Calculated properties

| formula | space group | system | functional | remark | result | measured |
|---|---|---|---|---|---|---|
| Ca2Ni6GaC | No. 166 | - | PBEsol | - | D(E) averaged from about 0.2 eV below to about 0.2 eV above E_F 0.342 states/eV per atom | - |
| CdSbO2Cl | No. 12 | - | HSE06 | - | V/N 18.4 Å³ per atom | - |
| Li2InScSSe3 | No. 1 | - | PBEsol | - | theoretical minimum direct band gap 2.425 eV | - |
| Ge3S2Te4 | P3m1 | at 4 GPa | PBEsol | - | theoretical band gap 0.00 eV | - |
| Sr2AsF | R-3m | - | SevenNet-l3i5 (machine-learned potential) | without LO-TO splitting | highest phonon wavenumber at q = 0 (without LO–TO splitting) 186 cm^-1 | - |
| Ag3HfF7 | No. 8 | under uniaxial strain of +1.2% in the [100] direction | SevenNet-0 (machine-learned potential) | - | V/N 15.7 Å³ per atom | - |
| Mo2STe3 | P-3m1 | P3m1 order with 14% unlike pairs | rev-vdW-DF2 | doubtful: a label or description may not fit the structure that was computed | ΔE relative to the P3m1 ordered structure (22% unlike pairs) 3.813 meV atom⁻¹ | - |
| Be2SeS | No. 115 | - | SCAN+rVV10 | - | ΔH_f -1.11 eV atom⁻¹ | - |
| MgZn3Hg2S2Se4 | No. 8 | - | PBEsol+D3(BJ) | - | electron effective mass m* 0.07 m_0 | - |
| Ta5AlC2 | No. 187 | - | PET-OMAD-S (machine-learned potential) | - | elastic stiffness coefficient c44 29.04 GPa; ν_H 0.390; isotropic aggregate V_P 4.406 km s⁻¹; polycrystalline shear wave velocity 1.870 km s⁻¹; Debye characteristic temperature from elastic data 258.1 K | - |
| CsIBr | Cm | Cm order with 100% unlike pairs | LDA | - | theoretical band gap 1.96 eV | - |
| Ca2MgO2I2 | No. 12 | - | PBEsol | - | ΔH_f -2.34 eV atom⁻¹ | - |
| RuPt3 | No. 129 | 5 GPa | BEEF-vdW | - | D(E) averaged from about 0.2 eV below to about 0.2 eV above E_F 1.355 states/eV per atom | - |
| TaNb3N4 | P21/m | - | rSCAN | doubtful: it includes the strain energy of another functional's geometry | ΔH_f -1.19 eV atom⁻¹ | - |
| Al5As4Sb | No. 82 | under uniaxial strain of +1.5% in the [001] direction | MS2 | - | theoretical minimum direct band gap 1.993 eV | - |
| CdSb2 | No. 98 | - | LDA | - | lowest zone-center optical phonon frequency (negative if imaginary) 31.19 cm^-1 | - |
| RbSc5Te8 | No. 12 | - | r2SCAN | - | cell parameter a 21.53 Å; b-axis lattice constant 4.185 Å; c 10.35 Å; crystal density 4.899 g/cm^3; average nearest-neighbor distance 2.964 Å; β (conventional cell) 104.5 deg | a = 21.306, b = 4.139, c = 10.22 Å (on the paper's own axes) |
| Xe | No. 194 | 3 GPa | EV93 | - | electron effective mass m* 0.35 m_0 | - |
| 2H-ScCuO2 | - | strained +4.5% in shear between [11-20] and [1-100] | GLLB-SC | - | theoretical band gap 4.31 eV | unstrained ScCuO2 (phase not stated): optical gap 3.3 eV |
| TiPt2Al | P4/mmm | -3% biaxial strain in the (001) plane | r2SCAN | - | lowest zone-center optical phonon frequency (negative if imaginary) 78.83 cm^-1 | - |
| USb | Pm-3m | - | r2SCAN | - | compression modulus 81 GPa | bulk modulus 84 GPa (8-coordinate, high-pressure phase) |
| Zn3V2O8 | No. 166 | +1% (0001) biaxial strain | r2SCAN | - | strain energy per atom 1.466 meV atom⁻¹; mean in-plane stress (negative in compression) 2.102 GPa | - |
| Zn5CdS2Se4 | No. 1 | - | PET-MAD-S 1.6 (machine-learned potential) | - | Voigt–Reuss–Hill shear modulus 27.70 GPa; Hill-averaged Young's modulus 72.40 GPa; ν_H 0.307; isotropic aggregate V_P 4.447 km s⁻¹; polycrystalline shear wave velocity 2.348 km s⁻¹; Debye characteristic temperature from elastic data 276.6 K | - |
| trippkeite (CuAs2O4) | - | - | PET-OMat-S+D3(BJ) (machine-learned potential) | - | V/N 15.0 Å³ per atom | volume 14.65 Å³/atom (diffraction) |